Within r2SCAN+rVV10, GeS (germanium monosulfide) [#11] is found to have a volume of 21.6 Å³ per atom. Measurements on GeS (Pnma) find a volume of 20.54 Å³/atom (diffraction).
Within r²SCAN, Ba2LaAsO6 [Fm-3m] is found to have a volume of 14.9 Å³ per atom.
orthorhombic tungsten diphosphide was studied in r²SCAN, where its volume equals 14.8 Å³ per atom. In experiments on it, the volume is 14.64 Å³/atom (diffraction).
Within r2SCAN+U, CaMn(SeO4)2 [#119] is found to have a volume of 13.0 Å³ per atom.
CuF3 (copper(III) fluoride) [#167] was studied in r²SCAN, where its volume equals 11.1 Å³ per atom.
Within r²SCAN, Sr2P4O12·6H2O [#2] is found to have a volume of 10.5 Å³ per atom. In the lab, Sr2P4O12·6H2O (P-1) shows a volume of 10.60 Å³/atom (diffraction).
Within r²SCAN, PbBiO(AsO4) [#12] is found to have a volume of 15.1 Å³ per atom.
Within r2SCAN+rVV10, Ba6N2Te3 [R-3c] is found to have a volume of 33.8 Å³ per atom.
MgTi2O2(PO4)2 [#14] was studied in r²SCAN, where its volume equals 11.6 Å³ per atom.
Within r²SCAN, Cu2ZnSiTeSe3 [#8] is found to have a volume of 22.4 Å³ per atom.
Within r2SCAN+rVV10, Ba2Bi2O2Te3 [C2/m] is found to have a volume of 30.0 Å³ per atom.
BiCuOS (bismuth copper oxysulfide) [#129] was studied in r²SCAN, where its volume equals 16.1 Å³ per atom.
InCr(BF4)F2 [#1] was studied in r2SCAN+U, where its volume equals 16.4 Å³ per atom.
Within r²SCAN, CaHgO2 [#166] is found to have a volume of 17.2 Å³ per atom.
Ce2N2Se [#164] was studied in r²SCAN, where its volume equals 18.7 Å³ per atom.
Li4WO5 [#2] was studied in r²SCAN, where its volume equals 8.8 Å³ per atom.
Sc3InS6 [#146] was studied in r²SCAN, where its volume equals 21.5 Å³ per atom.
CaCu4P2 [#136] was studied in r²SCAN, where its volume equals 14.2 Å³ per atom.
Within r²SCAN, Sr2TiIrO6 [#12] is found to have a volume of 12.1 Å³ per atom.
Within r²SCAN, Rh2P (dirhodium phosphide) [#225] is found to have a volume of 13.9 Å³ per atom. Measurements on it find a volume of 13.90 Å³/atom (diffraction).
Yb2AlSi2 [P4/mbm] was studied in r²SCAN, where its volume equals 19.9 Å³ per atom. As measured, it has a volume of 19.34 Å³/atom (diffraction).
BaIn2P2 [P21/m] was studied in r2SCAN+rVV10, where its volume equals 27.2 Å³ per atom. As measured, BaIn2P2 (P21/m) has a volume of 26.92 Å³/atom (90 K, diffraction).
Al5Sb3Te3 [#25] was studied in r2SCAN+rVV10, where its volume equals 30.6 Å³ per atom.
NiRhTeO6 [#102] was studied in r2SCAN+U, where its volume equals 10.7 Å³ per atom.